DFT results

Crystal	Space group	Case	Functional	Remark	Result	expt.
B3CCr3V	Amm2, No. 38	+1.6% biaxial strain parallel to (001)	PW91	-	electronic density of states near the Fermi level (within about 0.2 eV) 0.685 states/eV per atom	-
ordered Cu2Sb0.5As0.5	P4mm, No. 99	+0.75% biaxial strain parallel to (001)	PBE+D3(BJ)	-	electronic density of states near the Fermi level (within about 0.2 eV) 0.339 states/eV per atom	-
Co2Ni2Al3	R-3m	+2.4% biaxial strain in the (0001) plane, other dimensions held	PW91	-	electronic density of states near the Fermi level (within about 0.2 eV) 1.089 states/eV per atom; electron spin polarization in an energy window around EF -44.31 %; maximum local spin moment 1.146 Bohr magnetons	-
ReS2Se2Zr	P-6m2, No. 187	at the lattice parameters of WReS2Se2	rev-vdW-DF2	-	electronic density of states near the Fermi level (within about 0.2 eV) 0.787 states/eV per atom	-
ordered Sn0.1Si0.9	R3m, No. 160	at the lattice parameters of GeSi9	GGA-PBE	-	electronic density of states near the Fermi level (within about 0.2 eV) 0.080 states/eV per atom	-
RuNi3Ge2Si2	Pm	-	GGA-PBEsol	-	electronic density of states near the Fermi level (within about 0.2 eV) 0.256 states/eV per atom	-
GeSiTa	P3212, No. 153	-	GGA-PBE	-	electronic density of states near the Fermi level (within about 0.2 eV) 0.382 states/eV per atom	-
tetragonal Mo2N	-	+2.4% (001) biaxial strain, out-of-plane dimension fixed	DFT-LDA	-	electronic density of states near the Fermi level (within about 0.2 eV) 0.708 states/eV per atom	-
Ag5AlLa2	R-3m, No. 166	-	GGA-PBE	-	electronic density of states near the Fermi level (within about 0.2 eV) 0.558 states/eV per atom	-
Ge2NbSi2Ti	F222, No. 22	-	LAK	-	electronic density of states near the Fermi level (within about 0.2 eV) 0.248 states/eV per atom	-
Cd7Si	P4/mmm, No. 123	under uniaxial strain of -0.5% in the [001] direction	PW91	-	electronic density of states near the Fermi level (within about 0.2 eV) 0.341 states/eV per atom	-
CNNb2	Pmm2, No. 25	-1% biaxial strain parallel to (100)	GGA-PBE	-	electronic density of states near the Fermi level (within about 0.2 eV) 0.535 states/eV per atom; ⟨vF⟩ 3.695 10⁵ m/s; energy difference ΔE with respect to the unstrained lattice 4.700 meV/atom; average in-plane stress (tensile positive) -6.880 GPa	-
AuPdPtSn	F-43m	-	DFT-LDA	-	electronic density of states near the Fermi level (within about 0.2 eV) 0.429 states/eV per atom; ⟨vF⟩ 8.831 10⁵ m/s	-
ordered SnS0.5Se1.5	P3m1, No. 156	-	MS2	-	electronic density of states near the Fermi level (within about 0.2 eV) 0.358 states/eV per atom	-
rock-salt TiN	Fm-3m	-	GGA-PBEsol	-	electronic density of states near the Fermi level (within about 0.2 eV) 0.404 states/eV per atom; ⟨vF⟩ 7.331 10⁵ m/s; isotropic shear modulus μ (Hill approximation) 200.5 GPa; E_Hill 492.9 GPa; elastic tensor component C11 646.3 GPa; elastic tensor component C12 132.0 GPa	shear modulus = 173 GPa (Brillouin scattering), Young's modulus = 450 GPa (298 K), C11 = 625 GPa (cubic), C12 = 165 GPa (cubic)
CsGe	Cmcm	-	GGA-PBEsol	-	electronic density of states near the Fermi level (within about 0.2 eV) 0.628 states/eV per atom	-
Mg2PdZn	P4/mmm, No. 123	under uniaxial strain of -0.5% in the [001] direction	GGA-PBE	-	electronic density of states near the Fermi level (within about 0.2 eV) 0.306 states/eV per atom; energy difference ΔE with respect to the unstrained lattice 0.088 meV/atom; uniaxial stress (+ tensile, − compressive) -0.313 GPa	-
Al2AsGa2N3	Pm, No. 6	-	GGA-PBE	-	electronic density of states near the Fermi level (within about 0.2 eV) 0.054 states/eV per atom	-
BCo2	I4/mcm, No. 140	+3% (001) biaxial strain, out-of-plane dimension fixed	GGA-PBE	-	electronic density of states near the Fermi level (within about 0.2 eV) 1.161 states/eV per atom; electron spin polarization in an energy window around EF -57.52 %; maximum local spin moment 1.179 Bohr magnetons; average in-plane stress (tensile positive) 15.79 GPa	unstrained BCo2 (I4/mcm): ordered moment = 0.764 μB (for Co, saturation magnetization)
GePdPt	Amm2, No. 38	-	PW91	-	electronic density of states near the Fermi level (within about 0.2 eV) 0.241 states/eV per atom	-
Al4PtZn	I422, No. 97	-	DFT-LDA	-	electronic density of states near the Fermi level (within about 0.2 eV) 0.349 states/eV per atom	-
HfNiSi2	Pmma	-	optB88-vdW	-	electronic density of states near the Fermi level (within about 0.2 eV) 0.429 states/eV per atom	-
CaPd2P2	I4/mmm	+3% biaxial strain in the (001) plane	GGA-PBEsol	-	electronic density of states near the Fermi level (within about 0.2 eV) 0.347 states/eV per atom; energy difference ΔE with respect to the unstrained lattice 13.93 meV/atom; average in-plane stress (tensile positive) 4.412 GPa	-
CsCl-type RuSi	-	sheared by +1.2% between the [001] and [110] axes	r2SCAN meta-GGA	doubtful	electronic density of states near the Fermi level (within about 0.2 eV) 0.106 states/eV per atom	-